First-principles data

Calculations on Sc2PI3 [P4/mmm] with BLYP yield a lowest optical-branch frequency at the BZ center (negative for an imaginary mode) of -135.1 cm⁻¹. With DFT (LDA), we obtain for cobalt(II) sulfide [P6₃/mmc] (at 2 GPa) a density of states within about 0.2 eV of the Fermi energy of 0.746 states/eV per atom and an average v_F of 3.168 10⁵ m/s. With DFT (PBEsol), we obtain for KLaTiO4 [P4/nmm] (+1.6% biaxial strain in the (001) plane, other dimensions held) a CBM effective mass of 0.81 mₑ. Calculations on HfW₃O₈ [P2/m] with DFT (r2SCAN) yield a density of states within about 0.4 eV of the Fermi energy of 0.367 states/eV per atom. Calculations on Ni₂CoSO₆ [R3] with AM05+U yield a total magnetic moment per atom of 0.30 μ_B/atom. With hybrid DFT (HSE06), we obtain for CePdSn [F-43m] a theoretical direct band gap of 0.752 eV. With DFT (PBE), we obtain for Hf3Zr2N5 [C2/m] (+4.5% biaxial strain in the (001) plane) a volume of 12.6 Å3/atom. Calculations on B1 tantalum carbide (-3% biaxial strain in the (001) plane) with DFT (PBE) yield a volume of 10.7 Å3/atom. In experiments on unstrained TaC (Fm-3m), the volume is 11.04 Å³/atom (diffraction).